Computed values

| formula | symmetry | case | measured | method | remark | result |
|---|---|---|---|---|---|---|
| Ga3SeS2 | C2/m | biaxially strained by +1.6% in the (010) plane | - | PBE+D3(BJ) | - | longest distance from S to its first shell of neighbours 2.366 Å; strain normal to the (010) plane -0.527 % |
| KAgO | F-43m | - | - | HSE06 | - | calculated smallest direct gap 0.908 eV |
| hexagonal gallium phosphide | - | - | GaP (F-43m): volume 20.24 Å³/atom (diffraction) | RPBE | - | volume 21.8 Å³ per atom |
| ErFeSn | P-62m | - | - | PBE | - | energy of formation -0.29 eV per atom |
| Y6ScAlN8 | C2/m | - | - | PET-MAD-S 1.6+D3(BJ) (machine-learned potential) | - | shear modulus (Hill average) 108.5 GPa; Young's modulus (Hill average) 266.7 GPa |
| CoNiCu2 | P4mm | - | - | PBE | - | density of states within about 0.2 eV of the Fermi level 0.698 states/eV per atom; mean Fermi velocity 3.439 10⁵ m/s; spin polarisation near the Fermi level -53.57 %; largest spin moment on one atom 1.650 μB |
| SrFeNSe2 | P4/mmm | - | - | PBE | - | density of states within about 0.2 eV of the Fermi level 0.842 states/eV per atom; spin polarisation near the Fermi level -35.76 %; largest spin moment on one atom 1.377 μB |
| alpha-tin monoselenide | Pnma | - | bulk modulus 31 GPa (isothermal) | LDA | - | bulk modulus 38 GPa |
| fluorite-type lutetium dihydride | Fm-3m | biaxially strained by -0.75% in the (110) plane | - | LDA | - | density of states within about 0.2 eV of the Fermi level 0.192 states/eV per atom; mean Fermi velocity 7.123 10⁵ m/s; energy relative to the unstrained cell 0.800 meV/atom; mean in-plane stress, positive in tension -1.694 GPa |
| RuAl2 | I4/mmm | at a pressure of 4 GPa | RuAl2 (Fddd) at ambient pressure: band gap 0.3 eV (polycrystal, 95% dense, Arrhenius fit of resistivity above 500 K) | PW91 | - | calculated band gap 0.00 eV |
| Pd3Co3GeSi2 | P-6 | spins ferromagnetic | - | PW91 | - | net moment 0.23 μB per atom |
| SnSi3C2Ge2 | Pm | biaxially strained by -0.8% in the (010) plane | - | r2SCAN | - | density of states within about 0.2 eV of the Fermi level 0.031 states/eV per atom; energy relative to the unstrained cell 1.981 meV/atom; mean in-plane stress, positive in tension -2.350 GPa |
| ordered WSe1.75Te0.25 | P3m1 | - | - | PBE+D3(BJ) | - | lattice constant a 3.307 Å; lattice constant c 25.82 Å; density 9.614 g/cm³; mean distance to the nearest neighbour 2.553 Å; shortest distance from Te to its first shell of neighbours 2.707 Å; longest distance from Te to its first shell of neighbours 2.707 Å |
| Sb4Se2STe3 | Cm | +4.5% (010) biaxial strain, out-of-plane dimension fixed | - | PET-MAD-S 1.6 (machine-learned potential) | doubtful: it relaxed to a cell whose proportions differ from the given one's by over 8% | energy relative to the unstrained cell 12.43 meV/atom; mean in-plane stress, positive in tension 1.203 GPa |
| ZrTa4C5 | R-3m | biaxially strained by -1% in the (0001) plane | - | PBE | - | density of states within about 0.2 eV of the Fermi level 0.281 states/eV per atom; energy relative to the unstrained cell 4.384 meV/atom; mean in-plane stress, positive in tension -6.094 GPa |
| sodium indate (NaInO2) | P3m1 | at a pressure of 4 GPa | - | PBE | - | lattice constant a 3.492 Å; lattice constant c 5.910 Å; density 4.517 g/cm³; mean distance to the nearest neighbour 2.070 Å; mean distance from the Na site to its 4 nearest neighbours 2.214 Å |